DFT results

rock-salt InP (space group Fm-3m) | DFT (LDA) (remark: without LO-TO splitting) | maximum zone-center phonon frequency (no LO-TO splitting): 179 cm^-1; vs experiment: InP (zinc blende (B3), F-43m): highest zone-centre phonon = 306.9 cm⁻¹ (confocal micro-Raman)
ordered Ga0.5Al0.5P0.5Sb0.5 (space group Pmm2), -2% isotropic strain within the (010) plane | DFT-r2SCAN (remark: without LO-TO splitting) | maximum zone-center phonon frequency (no LO-TO splitting): 405 cm^-1
Al2NP (space group P3m1), +1% biaxial strain in the (0001) plane, other dimensions held | DFT-PBEsol | ΔE vs. the undeformed cell: 2.360 meV per atom | average in-plane stress (σxx + σyy)/2 (tensile > 0): 2.558 GPa
ordered AlSe0.25S0.75 (space group Pm) | DFT-PBE (remark: doubtful: it includes the strain energy of another functional's geometry) | heat of formation: -0.8 eV atom⁻¹